DFT results

At the SevenNet-l3i5 (machine-learned potential) level, AgCs₂I [P4/mmm] shows an energy of formation of -0.7 eV/atom.
At the DD-r2SCANH level, LaSeCl [Pnma] (keeping the LaTeCl lattice) shows a calculated band gap of 3.0 eV.
At the r2SCAN meta-GGA level, KH₂PO₃S [Cm] shows a volume of 14 Å³/atom. When it is measured, the volume is 14.40 Å³/atom (293 K, diffraction).
According to HSEsol, TaNbMoRh [P4mm] has a density of states within about 0.2 eV of the Fermi level of 0.572 states/eV per atom and a mean Fermi velocity of 4.994 10⁵ m/s.
According to HSE06 hybrid DFT, ZnPtNb [Cmcm] (remark: doubtful: it relaxed to a cell whose proportions differ from the given one's by over 8%) has a volume of 16 Å³/atom.
According to r2SCAN meta-GGA, Bi₂SnIn₂ [C2/m] (remark: doubtful) has an energy of formation of 0.1 eV/atom.
According to GFN1-xTB (tight binding), B₅N₃PAs [Imm2] (+1.5% equibiaxial strain in (100)) has a calculated smallest direct gap of 2.792 eV.
At the PET-MAD-S 1.6 (machine-learned potential) level, Li2RaSiSe4 [I-42m] shows a lowest optical phonon at the zone centre (negative if imaginary) of 51.49 cm⁻¹.
At the DFT (PBEsol) level, KAuF6 [R-3m] shows a static permittivity of 7.
At the r2SCAN meta-GGA level, InAuRa₂O₄ [P4/mmm] (+1.5% equibiaxial strain in (110)) (remark: without LO-TO splitting) shows a top optical phonon of 601 cm-1.
At the PET-OMat-S (machine-learned potential) level, Nb2CoRh5 [I4/mmm] shows a volume of 14 Å³/atom.
At the PET-OMAD-S+D3(BJ) (machine-learned potential) level, SnW₂S₃Se₃ [Cm] shows a shear modulus (Hill average) of 33.20 GPa, a Young's modulus (Hill average) of 84.08 GPa and a Poisson's ratio (Hill average) of 0.266.
According to r2SCAN meta-GGA, WZrHfC₂ [R3m] has a density of states within about 0.2 eV of the Fermi level of 0.281 states/eV per atom.
At the HSE06 hybrid DFT level, Al₃InP₂Sb₂ [R3m] (+0.5% equibiaxial strain in (0001)) shows a lattice constant a of 4.214 Å, a lattice constant c of 40.91 Å, a density of 3.969 g/cm³, a mean distance to the nearest neighbour of 2.486 Å, a shortest distance from Al to its first shell of neighbours of 2.359 Å and a longest distance from Al to its first shell of neighbours of 2.655 Å.
According to DFT (PBEsol), In₃NAs₂ [P3m1] (+3% strain along the [0001] axis, no transverse cell relaxation) (remark: doubtful) has a phonon-limited resistivity at 300 K of 84 μΩ cm.
According to HSEsol, CoMo₂Ti [Imm2] has a volume of 14 Å³/atom.
According to DFT (PBEsol), Zn₃CaO₄ [R-3m] (remark: doubtful) has a hole mass (harmonic mean over directions) of 0.868 m_e.
At the N12 level, Fe₂Sb [P4/nmm] shows a density of states within about 0.4 eV of the Fermi level of 1.002 states/eV per atom, a spin polarisation near the Fermi level of -25.34 % and a largest spin moment on one atom of 2.077 μB.
At the PBEsol+SOC level, FePd2Cu [P4/mmm] shows a net moment of 0.9 μB/atom.
According to DFT (PBEsol), In₃Ni₂ [P-3m1] (-1% equibiaxial strain in (11-20)) (remark: without LO-TO splitting) has a top optical phonon of 224 cm-1.
At the HSE06 hybrid DFT level, RhPt3 [Pm-3m] shows a calculated band gap of 0.0 eV.
At the r2SCAN meta-GGA level, Zn₂VNb₃C₂ [P3m1] shows a density of 7.236 g/cm³, a mean distance to the nearest neighbour of 2.292 Å, a lattice constant a of 3.088 Å, a lattice constant c of 13.46 Å and a mean distance from the Zn site to its 12 nearest neighbours of 2.956 Å.
At the DFT (PBEsol) level, Sr₃As₂ [P-3m1] shows a density of 4.340 g/cm³, a mean distance to the nearest neighbour of 3.131 Å, a lattice constant a of 5.208 Å, a lattice constant c of 6.723 Å and a mean distance from the Sr site to its first shell of neighbours of 3.202 Å.
At the HSEsol level, ordered MoSn₁.₅Ge₀.₅ [Fmm2] (keeping the Mo₂Sn₃Pb lattice) shows a calculated band gap of 0.0 eV.
According to WC, FeAgNaBr₄ [P2/m] has a density of states within about 0.4 eV of the Fermi level of 0.447 states/eV per atom, a spin polarisation near the Fermi level of -99.97 % and a largest spin moment on one atom of 3.383 μB.
According to MACE-MPA-0 (machine-learned potential), InPOS₃ [P1] has an energy of formation of -0.8 eV/atom.
At the PBEsol+SOC level, AgCu [P-3m1] shows a density of states within about 0.2 eV of the Fermi level of 0.301 states/eV per atom.
At the DFT (PBEsol) level, InPt₃ [P6₃/mmc] shows a density of states within about 0.2 eV of the Fermi level of 0.824 states/eV per atom.
At the MACE-MPA-0 (machine-learned potential) level, CuTi₅ [Cmmm] (remark: doubtful: it relaxed to a cell whose proportions differ from the given one's by over 8%) shows a bulk modulus of 103 GPa.
At the r2SCAN meta-GGA level, Cd₄N₂BrI [R-3m] (keeping the Ca₄N₂BrI lattice) shows a mean distance to the nearest neighbour of 2.640 Å and a mean distance from the Cd site to its 3 nearest neighbours of 2.438 Å.
At the HSE06 hybrid DFT level, cinnabar-type HgSe shows a calculated band gap of 1.7 eV. In the lab, HgSe (F-43m) shows a band gap of 0.0 eV (zero-gap material).
At the GFN1-xTB (tight binding) level, Ga₂InP₃ [I-4m2] (+2.4% equibiaxial strain in (001)) shows a lowest optical phonon at the zone centre (negative if imaginary) of 69.48 cm⁻¹.